PET-OMat-S+D3(BJ) (machine-learned potential) run on InGa3Se4 [Cm] finished: average volume per atom = 26 Å3/atom
PET-MAD-S 1.6 (machine-learned potential) run on In4Se3S [P21] (remark: doubtful: it relaxed to a cell whose proportions differ from the given one's by over 8%) finished: average volume per atom = 27 Å3/atom
PBE run on Al2PSb [P-4m2, No. 115] finished: average volume per atom = 25 Å3/atom
PBEsol run on antiperovskite Ca3NBi [Pm-3m, No. 221] finished: average volume per atom = 23 Å3/atom; vs expt.: volume 23.36 Å³/atom (diffraction)
r²SCAN run on Y2Sc2Ga3N7 [Imm2] finished: average volume per atom = 12 Å3/atom
MACE-MPA-0 (machine-learned potential) run on Ba2CuO3 [Immm, No. 71] finished: average volume per atom = 18 Å3/atom
PET-OMAD-S (machine-learned potential) run on Ga3Al3Sb5P [Cm] finished: average volume per atom = 27 Å3/atom
LAK run on zinc-blende GaSb [F-43m, No. 216] finished: average volume per atom = 31 Å3/atom
PET-OMat-S (machine-learned potential) run on CoNiSbI [P3m1, No. 156] finished: average volume per atom = 19 Å3/atom
PBEsol run on RbO [Immm, No. 71] finished: average volume per atom = 22 Å3/atom
PBEsol run on Li8In4AlGaAs2 [C2/m, No. 12] finished: average volume per atom = 17 Å3/atom
PBE run on Zr2GeSi3N8 [Pm, No. 6] finished: average volume per atom = 13 Å3/atom
PBEsol run on Y2PBrCl2 [Pmmm, No. 47] finished: average volume per atom = 27 Å3/atom
PET-MAD-S 1.6 (machine-learned potential) run on MgTa2O6 [P4_2/mnm, No. 136] finished: average volume per atom = 11 Å3/atom; vs expt.: volume 11.38 Å³/atom (diffraction)
CHGNet 0.3.0 (machine-learned potential) run on 4H hexagonal Ag finished: average volume per atom = 18 Å3/atom; vs expt.: volume 18.04 Å³/atom (diffraction)
PET-MAD-S 1.6 (machine-learned potential) run on MgY2Ge2 [P4/mbm, No. 127] finished: average volume per atom = 22 Å3/atom
PBEsol run on VW2Si6 [C2/m, No. 12] finished: average volume per atom = 13 Å3/atom
PET-OMAD-S+D3(BJ) (machine-learned potential) run on Sn3GeS7Se [P3m1] finished: average volume per atom = 21 Å3/atom
PET-MAD-S 1.6 (machine-learned potential) run on HfSnSi2O8 [I-4m2, No. 119] finished: average volume per atom = 11 Å3/atom
r²SCAN run on ZrTi2 [P-6m2, No. 187] finished: average volume per atom = 19 Å3/atom
PBEsol run on HfSnSe4 [C2, No. 5] finished: average volume per atom = 30 Å3/atom
SevenNet-l3i5 (machine-learned potential) run on C16 Al2Cu finished: average volume per atom = 15 Å3/atom; vs expt.: volume 14.96 Å³/atom (diffraction)
PET-MAD-S 1.6 (machine-learned potential) run on fcc In finished: average volume per atom = 26 Å3/atom; vs expt.: In (I4/mmm): volume 25.49 Å³/atom (diffraction)
rev-vdW-DF2 run on SnPtSe4 [C2/m] finished: average volume per atom = 23 Å3/atom